Computed values

Ba2H2Br3Cl [Pm, #6]; N12; static dielectric constant: 9.5
K3Ga3SeS2Te3 [P1, #1]; DFT (LDA); volume: 26.7 Å³/atom
LiAgAl2S4 (lithium silver aluminum sulfide) [I-4, #82], keeping the LiAgAl2Se4 lattice; DFT-r2SCAN; calculated band gap: 2.70 eV
Ca2MoO5 (calcium molybdenum oxide) [C2, #5], at 9 GPa; HSE06+BSE; binding energy of the lowest direct exciton: 1.728 eV; energy of the lowest bright exciton: 3.478 eV; refractive index at 589 nm with excitons: 2.084
D03 Fe3Ga [Fm-3m]; PET-OMat-S (machine-learned potential) (remark: without LO-TO splitting); highest zone-center phonon: 267 cm-1
SrMgRh2Ge2 (strontium magnesium rhodium germanide) [P-3m1, #164]; PBEsol+DMFT; largest lasting moment of a d shell in the paramagnet: 0.049 μB; largest instantaneous moment of a d shell: 1.103 μB; mass enhancement of the quasiparticles: 1.062
V3S4Se2 [P3m1], on the lattice of Sn3S4Se2; r2SCAN+D3(BJ); density of states within about 0.2 eV of the Fermi level: 0.782 states/eV per atom; spin polarisation near the Fermi level: 85.64 %; largest spin moment on one atom: 1.504 μB
Au4GeBi2S [I4/mmm, #139]; DFT-r2SCAN (remark: without LO-TO splitting); highest zone-center phonon: 172 cm-1
ordered W0.5Mo0.5Ge2 [P4/mmm, #123]; HISS; volume: 14.7 Å³/atom
BaPbSe2 [P4/mmm]; DFT-r2SCAN; electron effective mass: 0.18 m_e
Ga2AlPAs2 [P3m1, #156], at 2 GPa; ωB97X; calculated smallest direct gap: 6.590 eV
SZO [Pnma, #62]; DFT (LDA); volume: 13.4 Å³/atom [expt.: volume = 13.79 Å³/atom (diffraction)]